## Sr-In compound SrIn4 in #139
r2SCAN meta-GGA results
mean atomic volume: 29 Å³ per atom

## Cs2WS4 (cesium tungsten sulfide) in #36
r²SCAN+rVV10 results
formation energy from the elements: -1.2 eV per atom

## Mn3CrS4 in Pmn21
r2SCAN meta-GGA results
mean atomic volume: 21 Å³ per atom

## Na3PbF6 (sodium lead fluoride) in #14
r2SCAN meta-GGA results
highest magnetic moment on any atom: 0.17 μB
Js: 0.00 T
energy of the lowest non-ferromagnetic order relative to the ferromagnetic state: -2 meV per magnetic atom

## La2Pd2BiSb (lanthanum palladium bismuth antimonide) in #156
r2SCAN meta-GGA results
mean atomic volume: 26 Å³ per atom

## Ba2CuO2I2 in #12
r²SCAN+rVV10 results
calculated density: 5.03 g cm⁻³
E_coh per atom: 4.40 eV per atom

## FeAl2B2 (iron aluminum boride) in #69
r2SCAN meta-GGA results
magnetic moment: 0.0 μ_B/atom

## NiI (nickel iodide) in #164
r2SCAN meta-GGA results
calculated density: 6.03 g cm⁻³
E_coh per atom: 2.94 eV per atom
total density of states (TDOS) at EF: 0.751 per eV per atom

## HgMnZrF6 (mercury manganese zirconium fluoride) in #216
r²SCAN+U results
magnetic moment: 0.0 μ_B/atom

## vacancy-ordered double perovskite Rb2TiCl6 in #225
HSE06 hybrid DFT results
calculated Eg (direct): 3.48 eV

## Na2HgHfF8 (sodium mercury hafnium fluoride) in #16
r2SCAN meta-GGA results
formation energy from the elements: -3.1 eV per atom

## KBePdF5 (potassium beryllium palladium fluoride) in #15
r2SCAN meta-GGA results
magnetic moment: 0.0 μ_B/atom

## Ag2TaNbS4 in P3m1
r²SCAN+rVV10 results
mean atomic volume: 18 Å³ per atom

## BaReO3 (barium rhenium oxide) in #221
HSE06 hybrid DFT results
formation energy from the elements: -2.1 eV per atom

## ilmenite-type LiAsO3 in R-3
r²SCANh results
magnetic moment: 0.0 μ_B/atom

## Ta-Pt compound TaPt2 in #63
r2SCAN meta-GGA results
mean atomic volume: 16 Å³ per atom
measured: volume = 15.90 Å³/atom (diffraction)

## La6N2TeI2 in #12
r²SCAN+rVV10 results
formation energy from the elements: -1.4 eV per atom

## Ba-Cd-Pb compound BaCdPb in #187
r2SCAN meta-GGA results
shear modulus of elasticity: 19 GPa
Young's modulus: 48 GPa

## Rb4OI2 in #139
r2SCAN meta-GGA results
magnetic moment: 0.0 μ_B/atom

## Mg-Au-Ga compound MgAu6Ga2 in #189
DFT (PBE) results
calculated density: 14.11 g cm⁻³
decomposition energy (negative if stable): 76 meV atom⁻¹
E_coh per atom: 2.99 eV per atom
total density of states (TDOS) at EF: 0.22 per eV per atom

## K2NaAlF6 (potassium sodium aluminum fluoride) in #225
DFT (PBEsol) results
fraction of the positive thermal expansion canceled by negative-Grüneisen modes at 300 K (PBEsol): 0.0 %

## CsHgCoF6 (cesium mercury cobalt fluoride) in #119
r²SCAN+U results
highest magnetic moment on any atom: 3.09 μB
Js: 0.00 T
energy of the lowest non-ferromagnetic order relative to the ferromagnetic state: -23.4 meV per magnetic atom

## KNaLiP in F-43m
G0W0 with the Wannier-Mott model (from r²SCAN) results
lowest direct exciton energy (G0W0+BSE): 2.88 eV

## Ni2Mo3O8 (nickel molybdenum oxide) in #186
r²SCAN+U results
mean atomic volume: 11 Å³ per atom